Relaxed structures from a DFT study of P on O's site in ZrO2 (P42/nmc)

They can include metastable forms and reference structures, such as a clean host or a free molecule. Learned potentials proposed many of the starting structures, and made any amorphous part.

A periodic cell (O39PZr20, atomic moments summing to 0.6 μB), relaxed in r2SCAN with forces of up to 0.29 eV/Å left:
60
Lattice="3.6008 7.2017 -5.2272 3.6008 7.2017 5.2272 7.2017 -3.6008 -5.2272" pbc="T T T"
O 9.673 2.584 -7.963
O 8.044 4.466 -7.684
Zr 6.328 4.422 -6.533
Zr 9.803 4.48 -6.519
O 6.767 6.229 -5.8
O 6.327 2.622 -5.523
O 10.019 2.727 -5.417
O 9.942 6.225 -5.408
O 13.465 9.865 -5.393
O 8.151 4.413 -5
O 4.565 4.489 -5.039
O 8.236 8.099 -5
O 8.265 0.966 -4.877
O 11.636 8.073 -4.856
P 4.908 8.071 -4.835
Zr 4.532 2.638 -3.985
Zr 7.984 6.285 -3.995
Zr 8.031 9.922 -4.006
Zr 11.592 9.954 -3.99
Zr 7.923 -0.634 -3.752
Zr 8.112 2.762 -3.846
Zr 11.622 6.284 -3.822
Zr 4.211 6.016 -3.748
O 2.723 2.539 -3.029
O 6.298 2.884 -2.952
O 6.204 6.075 -3.042
O 9.858 9.78 -2.893
O 6.255 10.03 -2.934
O 9.921 2.714 -2.799
O 9.786 6.264 -2.826
O 6.223 -0.944 -2.73
O 4.707 0.976 -2.488
O 7.952 8.054 -2.462
O 8.104 4.476 -2.369
O 8.162 11.75 -2.386
O 8.063 0.979 -2.251
O 4.38 4.438 -2.337
O 11.646 7.844 -2.21
O 4.42 7.955 -2.244
Zr 2.869 0.918 -1.53
Zr 6.234 4.51 -1.389
Zr 9.744 8.064 -1.418
Zr 9.826 4.517 -1.304
Zr 6.217 8.134 -1.296
Zr 6.38 11.719 -1.339
Zr 6.304 0.841 -1.152
Zr 2.607 4.533 -1.215
O 3.104 2.756 -0.464
O 6.39 6.314 -0.405
O 6.368 9.945 -0.355
O 6.362 2.726 -0.296
O 9.947 6.349 -0.17
O 8.099 8.09 0.15
O 8.141 4.525 0.205
O 4.65 4.565 0.282
O 4.619 8.124 0.335
Zr 8.101 6.312 1.237
Zr 4.486 6.328 1.303
O 6.335 6.491 2.184
O 4.466 8.143 2.985

A periodic cell (O39PZr20, charge +5), relaxed in r2SCAN with forces of up to 0.42 eV/Å left:
60
Lattice="3.6008 7.2017 -5.2272 3.6008 7.2017 5.2272 7.2017 -3.6008 -5.2272" pbc="T T T"
O 9.861 3.223 -8.417
O 7.899 4.488 -7.574
Zr 9.909 4.515 -6.499
Zr 6.222 4.583 -6.445
O 9.787 2.651 -5.605
O 10.104 6.392 -5.614
O 6.296 2.728 -5.394
O 6.197 6.459 -5.341
O 8.015 0.868 -5.009
O 4.417 4.49 -4.99
O 8.136 4.604 -5.008
O 8.204 8.19 -5.042
O 11.913 8.265 -5.035
P 6.531 -2.684 -4.419
Zr 4.511 2.63 -4.024
Zr 7.99 2.747 -4.011
Zr 11.796 6.278 -4.01
Zr 8.054 6.409 -3.957
Zr 4.614 6.262 -3.854
Zr 8.214 -0.831 -3.795
Zr 8.081 9.88 -3.809
Zr 11.502 9.859 -3.745
O 6.244 -1.402 -3.172
O 9.899 6.366 -2.974
O 9.844 2.647 -2.95
O 6.353 6.26 -2.759
O 2.851 2.689 -2.74
O 6.158 2.732 -2.742
O 9.795 9.762 -2.675
O 6.361 10.009 -2.694
O 7.977 4.436 -2.468
O 4.624 0.668 -2.397
O 8.018 0.824 -2.412
O 4.334 4.783 -2.361
O 8.056 8.044 -2.38
O 11.762 8.156 -2.421
O 8.125 11.741 -2.4
O 4.628 8.114 -2.303
Zr 9.886 4.516 -1.862
Zr 2.809 0.899 -1.45
Zr 6.134 4.513 -1.432
Zr 9.906 8.066 -1.304
Zr 6.32 11.68 -1.314
Zr 6.373 1.09 -1.174
Zr 2.606 4.313 -1.164
Zr 6.315 8.004 -1.245
O 10.436 3.151 -0.39
O 10.323 5.917 -0.372
O 6.309 9.822 -0.16
O 2.479 2.479 -0.082
O 6.433 2.878 -0.067
O 6.336 6.15 -0.108
O 4.342 4.38 0.199
O 4.437 8.017 0.225
O 8.248 7.97 0.212
O 8.549 4.48 0.357
Zr 4.446 6.2 1.239
Zr 7.883 6.289 1.429
O 6.18 6.353 2.483
O 4.59 8.223 2.705

A periodic cell (O39PZr20, charge +5), relaxed in r2SCAN with forces of up to 0.31 eV/Å left:
60
Lattice="3.6008 7.2017 -5.2272 3.6008 7.2017 5.2272 7.2017 -3.6008 -5.2272" pbc="T T T"
O 9.822 2.778 -8.08
O 7.96 4.543 -7.604
Zr 9.895 4.485 -6.509
Zr 6.237 4.645 -6.444
O 10.094 6.36 -5.674
O 13.927 10.033 -5.71
O 6.954 -1.4 -5.567
O 9.805 2.69 -5.514
O 6.294 2.753 -5.42
O 6.114 6.538 -5.331
O 8.008 0.919 -5.008
O 4.488 4.463 -4.992
O 8.072 4.636 -5.027
O 8.228 8.186 -5.019
O 11.845 8.202 -4.995
P 6.53 -2.421 -4.424
Zr 4.503 2.655 -3.967
Zr 7.959 2.788 -4.018
Zr 11.745 6.255 -3.999
Zr 4.447 6.26 -3.865
Zr 7.995 6.41 -3.893
Zr 8.132 9.931 -3.873
Zr 8.367 -0.651 -3.737
Zr 11.579 9.815 -3.726
O 6.302 -1.303 -3.259
O 9.824 2.652 -3.002
O 9.863 6.235 -2.981
O 2.772 2.665 -2.777
O 6.253 6.275 -2.758
O 6.21 2.681 -2.746
O 9.833 9.791 -2.695
O 6.451 9.973 -2.686
O 7.958 4.455 -2.458
O 4.602 0.711 -2.379
O 8.082 0.848 -2.372
O 4.39 4.583 -2.436
O 8.076 8.012 -2.366
O 11.671 8.048 -2.406
O 4.598 8.184 -2.398
O 8.143 11.759 -2.423
Zr 9.864 4.374 -1.852
Zr 2.798 0.956 -1.421
Zr 6.135 4.52 -1.426
Zr 2.618 4.452 -1.271
Zr 6.282 8.045 -1.284
Zr 9.876 8.164 -1.307
Zr 6.385 11.708 -1.234
Zr 6.382 1.089 -1.148
O 6.335 9.826 -0.152
O 2.554 2.592 -0.088
O 6.468 2.899 -0.069
O 6.375 6.171 -0.102
O 4.385 4.434 0.154
O 4.488 8.014 0.169
O 8.297 7.972 0.231
O 8.633 4.522 0.348
Zr 4.451 6.225 1.243
Zr 7.838 6.35 1.449
O 6.183 6.365 2.515
O 4.558 8.134 2.705

A periodic cell (O39PZr20, charge +3), relaxed in r2SCAN with forces of up to 0.32 eV/Å left:
60
Lattice="3.6008 7.2017 -5.2272 3.6008 7.2017 5.2272 7.2017 -3.6008 -5.2272" pbc="T T T"
P 10.099 4.57 -9.393
O 9.828 2.303 -7.927
O 8.056 4.439 -7.558
Zr 9.897 4.482 -6.538
Zr 6.271 4.602 -6.477
O 10.125 6.327 -5.757
O 13.777 9.972 -5.55
O 6.328 2.757 -5.386
O 9.917 2.756 -5.426
O 6.15 6.474 -5.38
O 8.226 8.172 -5.053
O 8.181 1.004 -5.023
O 4.522 4.472 -5.001
O 8.056 4.624 -5.012
O 11.767 8.187 -5.004
Zr 8.069 2.828 -3.951
Zr 11.759 6.285 -3.99
Zr 8.269 -0.692 -3.914
Zr 4.531 2.733 -3.931
Zr 7.993 6.393 -3.915
Zr 8.132 9.904 -3.862
Zr 4.42 6.18 -3.792
Zr 11.654 9.818 -3.731
O 6.304 -1.252 -3.235
O 9.867 6.078 -3.176
O 9.862 2.719 -2.88
O 2.777 2.668 -2.817
O 6.291 2.672 -2.769
O 6.271 6.281 -2.788
O 6.369 9.912 -2.799
O 9.859 9.913 -2.755
O 4.652 0.728 -2.431
O 8.088 0.826 -2.418
O 4.512 4.473 -2.42
O 8.025 4.478 -2.39
O 11.574 7.975 -2.422
O 4.543 8.062 -2.366
O 8.103 8.053 -2.416
O 8.113 11.754 -2.398
Zr 9.909 4.594 -1.581
Zr 2.838 0.888 -1.436
Zr 6.229 4.502 -1.392
Zr 2.614 4.446 -1.259
Zr 6.288 8.11 -1.279
Zr 9.856 8.217 -1.29
Zr 6.334 11.752 -1.287
Zr 6.41 1.069 -1.19
O 9.973 6.411 -0.537
O 2.464 2.496 -0.177
O 6.408 6.17 -0.176
O 6.281 9.939 -0.237
O 6.464 2.869 -0.104
O 4.341 4.418 0.191
O 8.056 8.153 0.203
O 4.652 8.032 0.266
O 8.586 4.544 0.357
Zr 4.422 6.237 1.288
Zr 7.926 6.438 1.282
O 6.276 6.316 2.426
O 4.573 8.13 2.902

A periodic cell (O95PZr48, atomic moments summing to 0.6 μB), relaxed in r2SCAN:
144
Lattice="0 -7.2017 10.4544 7.2017 -10.8025 0 7.2017 10.8025 0" pbc="T T T"
O 11.717 0.9 0.247
O 4.545 -6.329 0.268
O 8.206 -6.268 0.26
O 4.646 -2.778 0.282
O 8.163 -2.704 0.282
O 11.747 -2.696 0.294
O 4.683 0.899 0.264
O 8.151 0.885 0.277
O 8.146 4.488 0.266
O 4.663 4.557 0.293
O 8.205 8.075 0.265
P 1.322 0.871 0.392
Zr 4.425 -0.922 1.239
Zr 4.46 -4.532 1.314
Zr 8.06 -4.454 1.313
Zr 11.657 -4.489 1.336
Zr 8.033 -0.906 1.321
Zr 11.605 -0.885 1.288
Zr 4.419 2.708 1.252
Zr 8.028 2.691 1.307
Zr 11.607 2.691 1.305
Zr 8.057 6.246 1.301
Zr 7.889 -7.835 1.456
Zr 0.664 -1.18 1.512
O 9.819 -8.059 2.296
O 9.845 -4.563 2.347
O 2.647 -4.498 2.323
O 6.272 -4.537 2.346
O 2.636 -1.034 2.281
O 6.248 -0.919 2.339
O 9.857 -0.936 2.347
O 6.248 2.66 2.338
O 9.844 2.678 2.323
O 6.274 6.269 2.349
O 6.161 -8.061 2.449
O 13.315 -1.013 2.475
O 4.399 0.869 2.848
O 4.423 -6.277 2.871
O 11.62 -2.826 2.928
O 4.471 -2.75 2.874
O 8.053 -2.722 2.872
O 8.044 0.867 2.881
O 11.642 0.89 2.857
O 4.463 4.475 2.893
O 8.05 4.47 2.866
O 7.986 -10.009 2.998
O 8.031 -6.281 2.955
O 0.813 -2.772 2.962
Zr 2.638 -6.302 3.917
Zr 9.88 -6.317 3.931
Zr 2.683 -2.713 3.91
Zr 6.247 -2.685 3.9
Zr 9.84 -2.72 3.934
Zr 2.613 0.882 3.904
Zr 6.205 0.889 3.873
Zr 9.838 0.888 3.916
Zr 6.253 4.469 3.908
Zr 6.194 -9.929 3.978
Zr 6.188 -6.29 3.957
Zr 13.389 -2.746 4.004
O 9.851 -8.129 4.935
O 2.675 -4.506 4.922
O 2.652 -0.911 4.933
O 6.283 -0.9 4.944
O 9.885 2.69 4.904
O 6.267 -11.723 5.021
O 6.277 -8.11 4.995
O 13.455 -4.56 4.99
O 6.269 -4.483 4.962
O 9.886 -4.518 4.972
O 9.902 -0.921 4.953
O 6.285 2.674 4.955
O 4.486 -9.919 5.482
O 4.497 -6.302 5.451
O 8.07 -6.304 5.524
O 11.653 -6.338 5.496
O 0.856 -2.725 5.528
O 4.475 -2.686 5.464
O 8.092 -2.704 5.487
O 11.698 -2.726 5.523
O 4.48 0.89 5.476
O 8.119 0.889 5.494
O 8.097 4.488 5.496
O 8.075 -9.92 5.55
Zr 8.115 -11.719 6.546
Zr 4.576 -8.11 6.508
Zr 8.111 -8.112 6.539
Zr 11.704 -8.135 6.531
Zr 0.912 -4.517 6.541
Zr 4.574 -4.489 6.495
Zr 8.116 -4.503 6.533
Zr 11.698 -4.538 6.542
Zr 4.527 -0.904 6.526
Zr 8.124 -0.913 6.523
Zr 8.114 2.682 6.519
Zr 11.727 -0.908 6.554
O 2.749 -8.023 7.457
O 2.758 -4.575 7.471
O 6.325 -11.763 7.599
O 9.928 -11.713 7.556
O 6.34 -8.205 7.592
O 9.907 -8.12 7.568
O 9.898 -4.5 7.58
O 13.496 -4.534 7.596
O 6.343 -4.406 7.564
O 9.911 -0.892 7.563
O 6.329 -0.846 7.553
O 6.297 2.738 7.581
O 4.71 -6.304 7.984
O 8.146 -13.576 8.122
O 4.538 -9.965 8.067
O 8.135 -9.969 8.145
O 0.916 -6.294 8.146
O 8.111 -6.309 8.107
O 11.686 -6.298 8.098
O 4.545 -2.657 8.066
O 8.133 -2.652 8.108
O 11.715 -2.712 8.114
O 4.526 0.912 8.108
O 8.14 0.975 8.109
Zr 2.881 -6.301 8.926
Zr 6.321 -13.515 9.133
Zr 2.752 -9.943 9.125
Zr 9.921 -9.911 9.148
Zr 9.89 -6.304 9.148
Zr 13.464 -6.302 9.119
Zr 2.76 -2.668 9.124
Zr 6.322 -2.695 9.145
Zr 9.917 -2.708 9.142
Zr 6.332 0.909 9.136
Zr 6.313 -9.931 9.151
Zr 6.356 -6.32 9.203
O 3.181 -8.167 9.934
O 3.138 -4.439 9.969
O 6.362 -15.307 10.233
O 6.393 -11.749 10.182
O 9.992 -11.696 10.186
O 6.401 -8.135 10.185
O 9.946 -8.105 10.175
O 13.536 -8.107 10.245
O 6.412 -4.491 10.164
O 9.935 -4.508 10.175
O 6.404 -0.864 10.158
O 9.976 -0.923 10.18

A periodic cell (O95PZr48, charge +5), relaxed in r2SCAN:
144
Lattice="0 -7.2017 10.4544 7.2017 -10.8025 0 7.2017 10.8025 0" pbc="T T T"
O 4.521 0.891 0.195
O 8.12 0.917 0.215
O 4.834 -6.41 0.303
O 8.083 -6.192 0.264
O 11.831 -2.687 0.296
O 4.371 -2.597 0.269
O 8.235 -2.597 0.276
O 8.217 4.448 0.255
O 4.43 4.465 0.269
O 8.222 7.983 0.28
O 12.278 0.938 0.387
P 6.58 -9.628 0.88
Zr 11.7 -4.536 1.339
Zr 4.523 -4.442 1.275
Zr 8.1 -4.359 1.329
Zr 4.476 -0.856 1.349
Zr 8.042 -0.837 1.345
Zr 4.568 2.666 1.273
Zr 8.024 2.688 1.316
Zr 8.411 -7.804 1.444
Zr 0.905 -1.056 1.363
Zr 11.596 -1.031 1.445
Zr 8.11 6.221 1.36
Zr 11.453 2.801 1.469
O 6.345 -8.477 1.998
O 2.75 -4.591 2.375
O 6.307 -4.578 2.393
O 9.862 -4.53 2.387
O 2.72 -0.929 2.408
O 6.27 -0.922 2.369
O 9.836 -0.912 2.425
O 13.462 -0.883 2.403
O 6.288 2.719 2.361
O 6.316 6.419 2.368
O 10.092 -7.976 2.47
O 9.739 2.751 2.468
O 4.503 0.889 2.845
O 8.202 -9.813 2.898
O 4.532 -6.495 2.909
O 8.082 -6.422 2.912
O 4.511 -2.755 2.867
O 0.916 -2.659 2.886
O 8.065 -2.715 2.886
O 11.652 -2.664 2.901
O 8.065 0.878 2.857
O 11.622 0.972 2.885
O 8.056 4.569 2.887
O 4.554 4.651 2.901
Zr 6.276 -2.627 3.942
Zr 6.283 0.925 3.95
Zr 6.318 -9.969 3.998
Zr 2.657 -6.261 3.964
Zr 9.979 -6.254 3.978
Zr 6.294 -6.151 4.021
Zr 2.718 -2.674 3.954
Zr 9.852 -2.676 3.986
Zr 13.492 -2.734 3.955
Zr 2.728 0.883 3.952
Zr 9.855 0.897 3.961
Zr 6.3 4.521 3.968
O 6.308 -8.078 4.826
O 6.275 2.711 4.925
O 6.315 -11.736 5.015
O 9.869 -8.096 5.017
O 2.712 -4.479 5.008
O 9.893 -4.471 5.023
O 13.494 -4.498 5.027
O 6.3 -4.405 5.032
O 2.665 -0.887 5.015
O 6.299 -0.868 5
O 9.936 -0.874 5.023
O 9.944 2.705 5.03
O 4.58 -9.912 5.496
O 8.035 -9.912 5.502
O 4.548 -6.253 5.481
O 11.657 -6.295 5.491
O 8.056 -6.25 5.484
O 0.907 -2.712 5.505
O 4.483 -2.652 5.488
O 8.127 -2.653 5.502
O 11.698 -2.696 5.51
O 4.479 0.891 5.479
O 8.121 0.909 5.471
O 8.143 4.505 5.479
Zr 4.537 -8.095 6.476
Zr 8.087 -8.083 6.474
Zr 11.602 -8.127 6.497
Zr 11.686 -4.464 6.545
Zr 4.517 -4.448 6.545
Zr 8.094 -4.447 6.546
Zr 8.23 2.691 6.52
Zr 8.127 -11.708 6.553
Zr 0.936 -4.479 6.552
Zr 4.51 -0.886 6.572
Zr 8.117 -0.863 6.567
Zr 11.698 -0.89 6.567
O 6.303 2.701 7.422
O 6.309 -8.131 7.544
O 6.319 -11.79 7.639
O 9.917 -11.725 7.628
O 2.808 -8.151 7.632
O 9.827 -8.13 7.617
O 13.501 -4.604 7.618
O 2.737 -4.491 7.635
O 6.308 -4.467 7.612
O 9.88 -4.499 7.637
O 6.312 -0.881 7.621
O 9.903 -0.916 7.63
O 1.012 -6.387 8.031
O 4.559 -6.291 8.044
O 8.115 -13.559 8.125
O 4.526 -9.974 8.117
O 8.112 -9.956 8.122
O 11.603 -6.371 8.063
O 8.062 -6.302 8.056
O 4.513 -2.686 8.111
O 8.115 -2.693 8.111
O 11.729 -2.748 8.127
O 8.125 0.924 8.099
O 4.519 0.95 8.12
Zr 13.496 -6.504 8.686
Zr 2.821 -6.281 9.047
Zr 6.324 -13.338 9.139
Zr 6.314 -9.827 9.098
Zr 6.306 -6.291 9.146
Zr 9.79 -6.301 9.069
Zr 6.311 -2.704 9.128
Zr 9.907 -2.729 9.135
Zr 2.709 -9.898 9.184
Zr 9.918 -9.854 9.167
Zr 2.72 -2.654 9.162
Zr 6.328 0.828 9.169
O 6.629 2.7 10.033
O 7.063 -15.841 10.173
O 9.959 -11.655 10.214
O 6.299 -11.563 10.232
O 6.332 -8.087 10.201
O 10.146 -7.972 10.248
O 6.309 -4.493 10.217
O 6.328 -0.964 10.238
O 10.098 -0.983 10.195
O 2.431 -7.908 10.258
O 2.598 -4.583 10.304
O 10.101 -4.593 10.283

A periodic cell (O95PZr48, charge +7), relaxed in r2SCAN:
144
Lattice="0 -7.2017 10.4544 7.2017 -10.8025 0 7.2017 10.8025 0" pbc="T T T"
O 8.112 -6.122 0.15
O 8.176 -2.626 0.162
O 4.447 0.896 0.229
O 8.111 0.884 0.188
O 8.184 4.399 0.235
O 8.115 7.904 0.169
O 4.861 -6.446 0.275
O 4.397 -2.672 0.268
O 12.106 -2.576 0.302
O 4.417 4.456 0.266
O 12.249 0.891 0.452
P 6.646 -9.91 1.003
Zr 4.52 -4.5 1.248
Zr 8.337 -7.782 1.305
Zr 11.735 -4.517 1.261
Zr 8.102 -4.357 1.317
Zr 1.131 -1.241 1.312
Zr 4.499 -0.894 1.307
Zr 8.014 -0.887 1.296
Zr 8.013 2.648 1.327
Zr 4.506 2.681 1.327
Zr 8.095 6.143 1.347
O 8.252 -9.912 1.439
Zr 11.521 -0.971 1.416
Zr 11.519 2.752 1.424
O 6.385 -8.663 2.151
O 13.589 -0.357 2.153
O 9.925 -4.42 2.343
O 2.724 -4.601 2.363
O 6.298 -4.565 2.359
O 6.276 -0.955 2.358
O 9.764 -0.97 2.395
O 6.277 2.729 2.394
O 9.767 2.753 2.412
O 6.291 6.348 2.403
O 9.945 -8.155 2.489
O 2.746 -0.873 2.488
O 8.086 -6.356 2.828
O 0.877 -2.66 2.844
O 8.051 -2.748 2.846
O 8.037 0.884 2.827
O 4.557 -6.519 2.885
O 4.485 -2.768 2.858
O 11.759 -2.492 2.895
O 4.558 0.886 2.855
O 11.507 0.889 2.893
O 4.486 4.542 2.866
O 8.043 4.532 2.882
Zr 2.66 -6.309 3.942
Zr 6.269 -2.652 3.907
Zr 9.874 -2.699 3.928
Zr 9.934 -6.297 3.962
Zr 6.301 -6.155 3.985
Zr 13.501 -2.865 4.018
Zr 2.729 -2.721 3.959
Zr 2.875 0.884 4.021
Zr 6.304 0.905 3.967
Zr 9.773 0.891 3.967
Zr 6.266 4.454 3.954
Zr 6.056 -9.922 4.07
O 6.263 -11.767 4.903
O 6.268 -8.055 4.872
O 9.892 -8.1 5.029
O 2.655 -4.509 5.004
O 9.876 -4.503 4.984
O 6.301 -4.429 5.013
O 2.677 -0.925 5.027
O 6.252 -0.893 5.001
O 9.93 -0.892 5.005
O 6.238 2.676 5.02
O 9.917 2.68 5.019
O 13.486 -4.574 5.063
O 8.048 -9.914 5.186
O 8.059 -6.281 5.444
O 4.549 -9.911 5.507
O 4.501 -6.251 5.466
O 11.653 -6.311 5.486
O 11.687 -2.753 5.474
O 0.863 -2.734 5.453
O 4.451 -2.698 5.469
O 8.124 -2.67 5.459
O 4.415 0.884 5.463
O 8.081 0.894 5.461
O 8.115 4.465 5.479
Zr 8.104 -11.714 6.439
Zr 8.055 -8.124 6.413
Zr 4.485 -8.055 6.506
Zr 11.641 -8.109 6.548
Zr 4.496 -4.473 6.538
Zr 8.068 -4.468 6.511
Zr 11.642 -4.504 6.535
Zr 11.657 -0.957 6.544
Zr 8.107 -0.901 6.538
Zr 0.966 -4.516 6.55
Zr 4.474 -0.935 6.57
Zr 8.168 2.681 6.563
O 6.286 -8.124 7.525
O 6.309 -11.791 7.553
O 9.862 -11.694 7.591
O 2.753 -8.13 7.63
O 9.814 -8.117 7.589
O 2.751 -4.477 7.636
O 6.276 -4.49 7.609
O 9.85 -4.513 7.61
O 13.479 -4.523 7.648
O 9.875 -0.922 7.609
O 6.306 -0.84 7.625
O 6.296 2.709 7.63
O 8.066 -9.927 7.941
O 8.121 -13.541 8.047
O 1 -6.307 8.036
O 8.036 -6.309 8.026
O 4.509 -9.983 8.084
O 4.514 -6.322 8.063
O 11.593 -6.343 8.058
O 8.081 -2.708 8.083
O 11.687 -2.707 8.086
O 4.513 -2.636 8.081
O 4.491 0.921 8.094
O 8.122 0.926 8.075
Zr 13.488 -6.311 8.737
Zr 9.843 -9.862 9.047
Zr 9.763 -6.324 9.049
Zr 6.323 -13.329 9.061
Zr 2.73 -9.984 9.135
Zr 6.296 -9.844 9.058
Zr 2.802 -6.313 9.113
Zr 6.29 -6.304 9.131
Zr 6.291 -2.782 9.134
Zr 9.879 -2.779 9.118
Zr 2.706 -2.634 9.128
Zr 6.321 0.718 9.098
O 6.271 -11.583 10.169
O 10.077 -11.584 10.173
O 2.596 -8.094 10.244
O 6.265 -8.1 10.188
O 10.12 -8.032 10.225
O 10.116 -4.619 10.244
O 2.6 -4.517 10.244
O 6.273 -4.535 10.239
O 6.285 -1.034 10.223
O 10.063 -1.032 10.189
O 6.955 -15.866 10.315
O 6.952 3.238 10.314

A periodic cell (O39PZr20, charge +7), relaxed in HSE06 with forces of up to 0.24 eV/Å left:
60
Lattice="3.6008 7.2017 -5.2272 3.6008 7.2017 5.2272 7.2017 -3.6008 -5.2272" pbc="T T T"
O 9.946 3.271 -8.335
O 9.942 5.732 -8.317
O 7.895 4.513 -7.506
Zr 6.137 4.545 -6.499
Zr 9.709 4.526 -6.342
O 9.821 2.657 -5.515
O 10.121 6.403 -5.512
O 6.853 -1.428 -5.409
O 6.283 2.777 -5.333
O 6.267 6.322 -5.279
O 7.99 0.956 -5.094
O 11.926 8.287 -5.069
O 8.138 8.171 -5.034
O 8.234 4.607 -4.891
P 6.564 -2.689 -4.274
Zr 11.765 6.26 -4.037
Zr 8.237 -0.623 -3.857
Zr 4.493 2.645 -3.931
Zr 7.97 2.763 -3.923
Zr 4.655 6.063 -3.906
O 4.58 8.121 -3.867
Zr 8.008 6.434 -3.81
Zr 8.031 9.917 -3.83
Zr 11.536 9.867 -3.75
O 9.828 2.672 -2.838
O 9.902 6.414 -2.831
O 2.804 2.59 -2.678
O 6.192 2.743 -2.686
O 9.813 9.814 -2.67
O 6.231 6.382 -2.6
O 6.279 9.92 -2.616
O 4.373 4.595 -2.454
O 11.802 8.199 -2.458
O 8.068 11.709 -2.478
O 4.645 0.676 -2.362
O 7.996 0.879 -2.436
O 7.966 4.555 -2.382
O 8.082 8.1 -2.387
Zr 9.899 4.54 -1.795
Zr 2.873 0.883 -1.355
Zr 9.95 8.19 -1.351
Zr 6.13 4.517 -1.346
Zr 6.29 11.594 -1.334
Zr 2.657 4.346 -1.189
Zr 6.384 1.092 -1.12
Zr 6.494 7.981 -1.086
O 10.502 3.289 -0.204
O 2.589 2.623 -0.062
O 4.509 7.986 -0.139
O 6.313 9.799 -0.067
O 6.415 2.855 -0.021
O 6.396 6.14 0.009
O 7.965 11.633 0.122
O 4.4 4.44 0.152
O 8.215 7.971 0.208
O 8.573 4.494 0.479
Zr 4.414 6.284 1.22
Zr 7.887 6.27 1.526
O 4.482 8.159 2.474
O 6.168 6.385 2.565

A periodic cell (O39PZr20, charge +5), relaxed in HSE06 with forces of up to 0.10 eV/Å left:
60
Lattice="3.6008 7.2017 -5.2272 3.6008 7.2017 5.2272 7.2017 -3.6008 -5.2272" pbc="T T T"
O 9.823 2.781 -8.093
O 7.963 4.549 -7.592
Zr 9.895 4.484 -6.505
Zr 6.242 4.654 -6.446
O 10.098 6.355 -5.685
O 13.914 10.013 -5.713
O 6.944 -1.4 -5.572
O 9.805 2.692 -5.526
O 6.296 2.764 -5.43
O 6.113 6.537 -5.342
O 8.008 0.934 -4.996
O 4.489 4.461 -4.986
O 8.065 4.64 -5.014
O 8.233 8.186 -5.002
O 11.837 8.189 -4.979
P 6.53 -2.422 -4.413
Zr 4.499 2.656 -3.972
Zr 7.958 2.799 -4.02
Zr 11.742 6.245 -3.995
Zr 4.443 6.253 -3.87
Zr 7.999 6.409 -3.885
Zr 8.139 9.933 -3.875
Zr 8.372 -0.635 -3.744
Zr 11.581 9.806 -3.73
O 6.308 -1.301 -3.262
O 9.829 2.67 -3.016
O 9.862 6.225 -2.988
O 2.771 2.662 -2.79
O 6.207 2.68 -2.76
O 6.25 6.272 -2.769
O 9.836 9.783 -2.712
O 6.451 9.98 -2.705
O 4.594 0.704 -2.364
O 8.089 0.841 -2.359
O 7.963 4.45 -2.445
O 4.391 4.586 -2.424
O 8.073 8.009 -2.35
O 11.669 8.058 -2.39
O 4.594 8.182 -2.397
O 8.147 11.759 -2.41
Zr 9.872 4.366 -1.842
Zr 2.792 0.955 -1.425
Zr 6.139 4.518 -1.43
Zr 2.619 4.458 -1.27
Zr 6.275 8.044 -1.286
Zr 9.871 8.179 -1.306
Zr 6.387 11.701 -1.231
Zr 6.382 1.077 -1.147
O 6.332 9.825 -0.163
O 2.55 2.601 -0.105
O 6.469 2.886 -0.088
O 6.378 6.174 -0.113
O 4.387 4.438 0.166
O 4.489 8.012 0.177
O 8.298 7.982 0.244
O 8.625 4.513 0.371
Zr 4.457 6.227 1.243
Zr 7.844 6.352 1.446
O 6.188 6.368 2.498
O 4.558 8.137 2.714

A periodic cell (O39PZr20, net moment 1 μB), relaxed in HSE06:
60
Lattice="3.6008 7.2017 -5.2272 3.6008 7.2017 5.2272 7.2017 -3.6008 -5.2272" pbc="T T T"
O 9.679 2.573 -7.977
O 8.046 4.456 -7.67
Zr 6.327 4.427 -6.532
Zr 9.808 4.48 -6.519
O 6.765 6.232 -5.805
O 6.322 2.623 -5.539
O 10.019 2.726 -5.43
O 9.944 6.224 -5.421
O 13.473 9.863 -5.407
O 8.156 4.419 -4.99
O 4.558 4.48 -5.021
O 8.241 8.102 -4.99
O 8.264 0.975 -4.865
P 4.91 8.075 -4.832
O 11.632 8.073 -4.846
Zr 4.532 2.632 -3.987
Zr 7.981 6.291 -4.003
Zr 8.028 9.922 -4.011
Zr 11.596 9.951 -3.991
Zr 8.11 2.769 -3.847
Zr 11.618 6.285 -3.818
Zr 7.923 -0.617 -3.748
Zr 4.217 6.006 -3.743
O 2.722 2.542 -3.037
O 6.295 2.887 -2.965
O 6.207 6.072 -3.049
O 9.856 9.783 -2.911
O 6.252 10.037 -2.948
O 9.917 2.714 -2.807
O 9.78 6.266 -2.835
O 6.226 -0.94 -2.746
O 4.707 0.978 -2.478
O 8.103 4.471 -2.359
O 7.95 8.056 -2.448
O 8.16 11.754 -2.367
O 4.383 4.449 -2.325
O 8.058 0.976 -2.243
O 11.643 7.841 -2.198
O 4.422 7.955 -2.224
Zr 2.87 0.918 -1.543
Zr 6.239 4.509 -1.387
Zr 9.743 8.063 -1.422
Zr 9.822 4.516 -1.306
Zr 6.217 8.13 -1.29
Zr 6.377 11.716 -1.338
Zr 2.604 4.529 -1.214
Zr 6.298 0.839 -1.148
O 3.106 2.758 -0.472
O 6.393 6.311 -0.414
O 6.364 9.943 -0.368
O 6.368 2.725 -0.308
O 9.946 6.349 -0.185
O 8.144 4.522 0.216
O 8.106 8.087 0.163
O 4.657 4.563 0.295
O 4.621 8.123 0.354
Zr 8.105 6.308 1.233
Zr 4.482 6.324 1.302
O 6.337 6.491 2.172
O 4.462 8.147 2.991
